orthorhombic Ag2CrO4: calculated and measured properties

Formation energy: calculated: DFT (PBE) -1.079 eV/atom; PBE+U -1.138 eV/atom; r2SCANh -1.078 eV/atom; LAK -1.297 eV/atom; DFT (r2SCAN) -1.17 eV/atom; PBE0 -0.903 eV/atom; r2SCAN+rVV10 -1.188 eV/atom; DFT (PBEsol) -1.071 eV/atom; BEEF-vdW -1.119 eV/atom; SCAN -1.172 eV/atom; rVV10 -1.226 eV/atom; hybrid DFT (HSE06) -0.897 eV/atom; DFT-LDA -1.235 eV/atom; rev-vdW-DF2 -1.162 eV/atom | experiment: -731.5 kJ/mol, or -1.083 eV/atom (formation enthalpy, 298 K, Barin's thermochemical tables); -712 kJ/mol, or -1.05 eV/atom (formation enthalpy, 298 K); -732 kJ/mol, or -1.08 eV/atom (formation enthalpy, 298 K)
Band gap: calculated: r2SCANh, on the r2SCAN structure 2.20 eV; G0W0 from r2SCAN, plus r2SCAN's shift by spin-orbit coupling, on the r2SCAN structure 2.27 eV; DD-r2SCANH with spin-orbit coupling 2.47 eV; evGW0, on the r2SCAN structure 2.68 eV; DFT (r2SCAN) 1.49 eV; DFT (PBEsol) 1.13 eV; DFT (PBE) 1.35 eV; LAK 1.78 eV; GLLB-SC, on the r2SCAN structure 2.15 eV; r2SCAN+rVV10 1.41 eV; hybrid DFT (HSE06) 2.48 eV; PBEsol+DMFT at 600 K, paramagnetic, on the r2SCAN structure 0.70 eV; PBE0 3.68 eV; DFT-LDA 0.97 eV | experiment: 1.74 eV (orthorhombic, powder, UV-vis diffuse reflectance); 1.75 eV